DFT results

Formula	Symmetry	System	expt.	Theory	Remark	Result
ordered Cd<sub>0.125</sub>Zn<sub>0.875</sub>Te	P3m1	-	-	DSH	-	calculated max. energy gap near E<sub>F</sub> 2.288 eV; calculated E<sub>LUMO</sub> − E<sub>HOMO</sub> 2.288 eV
intermetallic Ru<sub>2</sub>NiCuAl<sub>2</sub>	P4mm	V<sub>Ni</sub><sup>0</sup> defect, 24-atom supercell, elemental reference states	-	hybrid DFT (HSE06)	doubtful: it includes the strain energy of another functional's geometry	defect formation enthalpy ΔH<sub>f</sub> 1.29 eV
In2GaP2Sb	Imm2	(010) surface, 12.5 Å film	-	hybrid DFT (HSE06)	-	surface energy σ 0.68 J m⁻²
Hf7TiC8	C2/m	-	-	r²SCAN+SOC	-	average DOS within approximately ±0.4 eV of the Fermi level 0.126 states/eV per atom
A15 V<sub>3</sub>Pt	-	-	-	DFT (PBEsol)	-	average DOS within approximately ±0.4 eV of the Fermi level 1.230 states/eV per atom
ordered Hf<sub>0.5</sub>Zr<sub>0.5</sub>Se<sub>1.5</sub>Te<sub>0.5</sub>	C2/m	V<sub>Se</sub><sup>0</sup> defect (next to 2 Hf and 1 Zr), supercell size: 36 atoms	-	r²SCAN+D3(BJ)-ATM	doubtful: the moment doesn't fit the electron count, so bands are partly filled on this k-mesh	total magnetization of the cell 0.506 μB; maximum spin magnetic moment on a single atom 0.057 μB
francium copper arsenide (Fr<sub>3</sub>Cu<sub>3</sub>As<sub>2</sub>)	R-3m	V<sub>Cu</sub><sup>0</sup> defect, supercell size: 32 atoms	-	DFT (r2SCAN)	-	average outward displacement of the defect's nearest neighbors -0.014 Å; largest displacement magnitude among host-lattice atoms 0.423 Å
monoclinic As2Se3	P21/c	Si substituting for As (site 2 of 2), 1 in 16	-	HSE06+D3(BJ)	doubtful: it includes the strain energy of another functional's geometry	substitutional energy 0.57 eV
PuI<sub>3</sub> (plutonium triiodide)	Cmcm	2D sheet, N = 2 layers	-	r²SCAN+D3(BJ)	-	maximum spin magnetic moment on a single atom 4.936 μB
trigonal LaScCu₂Ni₂	P3̄m1	-	-	BEEF-vdW	-	average DOS within approximately ±0.4 eV of the Fermi level 0.676 states/eV per atom; mixing enthalpy with respect to P6/mmm LaScCu<sub>4</sub> and P6/mmm LaScNi<sub>4</sub> -12.91 meV atom⁻¹
intermetallic Ti<sub>2</sub>TaFe(110) surface	P4/mmm	slab thickness = 10.5 Å	-	hybrid DFT (HSE06)	-	vacuum work function 4.42 eV
intermetallic CaAg<sub>2</sub>In(10-10) surface	P6<sub>3</sub>/mmc	slab thickness = 4.1 Å	-	DFT (r2SCAN)	doubtful	average DOS within approximately ±0.2 eV of the Fermi level 0.423 states/eV per atom
mitrofanovite Pt<sub>3</sub>Te<sub>4</sub>	R-3m	Lu<sub>Pt</sub> defect (next to 6 Te), on 1 of 21 sublattice sites	-	DFT (r2SCAN)	-	length of lattice vector a 4.008 Å; c lattice constant 38.10 Å; avg. dopant–NN distance (6 neighbors) 2.953 Å; ΔV<sub>atom</sub>/V<sub>atom</sub> 3.259 %
gallium aluminum nitride (Ga<sub>2</sub>Al<sub>5</sub>N<sub>7</sub>)	C2/m	-	-	DFT-LDA	-	calculated bandgap 2.91 eV
Ca2RhN2	I4/mmm	(001) surface, 6.1 Å film	-	SevenNet-0 (machine-learned potential)	-	surface energy σ 0.45 J m⁻²
AlSeAt	C2/m	neutral Al-on-Se antisite, 36-atom cell	-	DFT-LDA	-	total magnetization of the cell 1 μB; maximum spin magnetic moment on a single atom 0.325 μB
Sc6TeO12	R-3	Ti substituting for Sc, 1 in 12	-	hybrid DFT (HSE06)	-	length of lattice vector a 9.289 Å; c lattice constant 8.673 Å; avg. dopant–NN distance (6 neighbors) 1.990 Å; ΔV<sub>atom</sub>/V<sub>atom</sub> -0.094 %
Sn<sub>3</sub>GeSi<sub>9</sub>C	Cm	-	-	DFT (PBEsol)	-	v<sub>t</sub> (polycrystal) 3.518 km s⁻¹; elastic Debye temperature θ<sub>D</sub> 422.1 K
intermetallic Ti<sub>3</sub>MoPt(010) surface	Cmcm	slab thickness = 7.9 Å	-	DFT (r2SCAN)	-	mean NN distance 2.637 Å; separation of the film's two opposite outermost atomic planes 6.020 Å; minimum nearest-neighbour distance 2.610 Å
intermetallic CrNi<sub>4</sub>	I4/m	-	-	mBEEF	-	average DOS within approximately ±0.2 eV of the Fermi level 1.176 states/eV per atom
platinum selenide (Pt<sub>3</sub>Se<sub>4</sub>)	I4<sub>1</sub>/amd	-	-	DFT-LDA	-	average DOS within approximately ±0.4 eV of the Fermi level 0.358 states/eV per atom
ordered AlP<sub>0.5</sub>As<sub>0.5</sub>	P3m1	Zn<sub>Al</sub> defect (site 5 of 8), on 1 of 32 sublattice sites	-	DFT (r2SCAN)	-	length of lattice vector a 3.930 Å; c lattice constant 25.94 Å; avg. dopant–NN distance (4 neighbors) 2.404 Å; ΔV<sub>atom</sub>/V<sub>atom</sub> -0.071 %
intermetallic Ir<sub>2</sub>PtNiAl<sub>4</sub>	P4mm	Ni<sub>Ir</sub><sup>0</sup> defect (8-fold site), supercell size: 32 atoms	-	DFT (r2SCAN)	-	average DOS within approximately ±0.4 eV of the Fermi level 0.298 states/eV per atom
Ir8In	I4/mmm	Cu substituting for Ir (next to 2 In and 10 Ir), 1 in 24	-	DFT (r2SCAN)	-	average DOS within approximately ±0.4 eV of the Fermi level 1.063 states/eV per atom
Cu2ZnSiSe2Te2	C2	Sb substituting for Te, 1 in 12	-	PET-OMat-S (machine-learned potential)	-	substitutional energy 0.82 eV
Cu<sub>2</sub>GeSTe<sub>2</sub>(100) surface	Imm2	slab thickness = 6.2 Å	-	r²SCAN+SOC	-	ionization potential 4.96 eV
hexagonal MnCoGe	-	-	ordered moment 2.4 μB (hexagonal Ni2In-type, for Mn, NMR)	DFT (r2SCAN)	-	average DOS within approximately ±0.4 eV of the Fermi level 0.451 states/eV per atom; DOS spin polarization near E<sub>F</sub> -11.97 %; maximum spin magnetic moment on a single atom 3.666 μB
CdAs<sub>2</sub> (cadmium diarsenide)	P4<sub>1</sub>2<sub>1</sub>2	(001) surface, slab thickness = 10.3 Å	-	hybrid DFT (HSE06)	-	electron affinity χ 3.17 eV
V<sub>4</sub>C<sub>2</sub>PS	P-6m2	v<sub>V</sub><sup>0</sup> defect (site 1 of 2), supercell size: 32 atoms	-	DFT (r2SCAN)	-	average outward displacement of the defect's nearest neighbors -0.004 Å; largest displacement magnitude among host-lattice atoms 0.071 Å
calcium-intercalated graphite (CaC<sub>6</sub>)	-	(10-10) surface, slab thickness = 3.7 Å	-	r²SCAN+D3(BJ)	-	surface energy σ 2.28 J m⁻²
intermetallic RuIr<sub>3</sub>Co	C2/m	-	-	DFT (PBEsol)	-	length of lattice vector a 9.737 Å; cell parameter along the b axis 2.695 Å; c lattice constant 10.13 Å; density ρ 18.45 g/cc; mean NN distance 2.580 Å; conventional unit cell angle β 93.55 deg
molybdenum cobalt nickel silicide (Mo<sub>2</sub>CoNi<sub>2</sub>Si<sub>4</sub>)	P-3m1	(10-10) surface, slab thickness = 9.8 Å	-	SG4	-	average DOS within approximately ±0.2 eV of the Fermi level 0.713 states/eV per atom